First-principles data

1. TiVMnFe (P4mm): PBEsol lowest zone-center optical phonon frequency (negative if imaginary) 162.8 cm-1
2. ZnGeBr$_{6}$ (R3), freestanding sheet, number of layers: 3: PBE+D3(BJ) cleaving energy 0.21 J m-2
3. Al3In2GaSe6, sheet: optB86b-vdW (remark: doubtful) EA 3.80 eV
4. BiSi$_{31}$ (P1): r2SCAN computed widest DOS gap near the Fermi level E$_{F}$ 0.249 eV, computed energy gap between occupied and unoccupied states 0.000 eV
5. Li$_{5}$Al$_{4}$ (P-3m1), Zn$_{\mathrm{Al}}$ (next to 4 Al and 10 Li), 1 in every 16 substituted: PBEsol length of lattice vector a 4.421 Å, lattice constant c 8.319 Å, average nearest-neighbor distance at the 14-coordinate dopant site 2.874 Å, ΔV/V (per-atom volumes) -0.703 %
6. 3R-tungsten(IV) sulfide (R3m), freestanding sheet, 1-layer-thick film: LDA cleaving energy 0.20 J m-2
7. alpha-ditantalum carbide (P-3m1), V$_{\mathrm{C}}^{0}$, in-plane strain: -1.5% biaxial, plane: (0001), cell size: 27 atoms, μ_C at the C-rich limit: PBEsol E$_{f}$ 2.96 eV
8. 2H-WSe2 (P63/mmc), neutral W vacancy, under +0.5% of biaxial strain in the (0001) plane, 24-atom cell: rev-vdW-DF2 (remark: doubtful: the moment doesn't fit the electron count, so bands are partly filled on this k-mesh) total magnetic moment per cell 0.749 Bohr magnetons, largest atomic spin magnetic moment 0.094 Bohr magnetons
9. Al2NP (P3m1), under -0.5% of biaxial strain in the (0001) plane (on the ordered crystal's own axes): PBEsol length of lattice vector a 3.440 Å, lattice constant c 5.783 Å
10. Cd$_{4}$S$_{3}$Se (Cm), (010)-oriented surface, d$_{slab}$ = 8.5 Å: PBE0@PBE computed band gap 3.29 eV
11. NaNO$_{2}$ (sodium nitrite) (Imm2), (010)-oriented surface, d$_{slab}$ = 10.8 Å: PBEsol+D3(BJ) IP 6.26 eV
12. orthorhombic palladium disulfide (Pbca), freestanding sheet, number of layers: 2: rev-vdW-DF2 cleaving energy 0.43 J m-2
13. 4H-SiC (P63mc), Al substituting for Si (site 1 of 2), 1 in 16: r²SCAN+D3(BJ)-ATM energy of substitution 1.78 eV
14. NaSbSe$_{2}$ (R-3m): r2SCAN computed widest DOS gap near the Fermi level E$_{F}$ 0.925 eV, computed energy gap between occupied and unoccupied states 0.925 eV [measured: NaSbSe2 (Fm-3m): band gap 1.3 eV (298 K, approximate)]
15. BeMg$_{2}$S$_{2}$Se (P3m1), Se$_{\mathrm{S}}^{0}$ (next to 3 Be and 1 Mg), calculated in a cell of 24 atoms: PBE computed widest DOS gap near the Fermi level E$_{F}$ 2.510 eV, computed energy gap between occupied and unoccupied states 2.510 eV
16. WMo$_{3}$ (C2/m): r2SCAN length of lattice vector a 9.487 Å, b 4.463 Å, lattice constant c 6.320 Å, mass density 12.42 g/cc, nearest-neighbor distance averaged over all atoms 2.733 Å, β (conventional cell) 109.5 degrees
17. SnGe$_{9}$ (R3m): r²SCAN+SOC density of states N(E) averaged over approximately E$_{F}$ ± 0.4 eV 0.046 states/eV per atom
18. delafossite silver aluminium oxide (R-3m), (11-20)-oriented surface, d$_{slab}$ = 4.4 Å: PBE computed band gap 1.48 eV [measured: bulk AgAlO2 (R-3m): optical gap 3.6 eV (powder, diffuse reflectance)]
19. NaTl-type LiZn: LDA density of states N(E) averaged over approximately E$_{F}$ ± 0.2 eV 0.319 states/eV per atom, average v$_{F}$ 9.821 10⁵ m/s
20. rutile-type silicon(IV) oxide, (001)-oriented surface, d$_{slab}$ = 12.1 Å: r2SCAN γ$_{surf}$ 2.92 J m-2 [measured: SiO2 (amorphous): mean surface energy 0.259 J/m² (296 K, surface enthalpy, dried precipitated silica gel, heat of solution calorimetry)]
21. Mg2Zn3Te5 (Imm2), (100) surface, 6.6 Å film: PBEsol γ$_{surf}$ 0.36 J m-2
22. NiAs-type palladium monoantimonide, Pb$_{\mathrm{Sb}}$, 1 in every 16 substituted: LDA (remark: doubtful) energy of substitution 0.34 eV
23. Fe$_{2}$Mn (P-3m1), (0001)-oriented surface, d$_{slab}$ = 11.9 Å: PBEsol (remark: not the ground state; doubtful) net magnetic moment μ 0.34 Bohr magnetons per atom
24. Bi$_{4}$Se$_{4}$I$_{3}$Br (Pm): PET-OMAD-S (machine-learned potential) Θ$_{D}$ (elastic) 108.1 K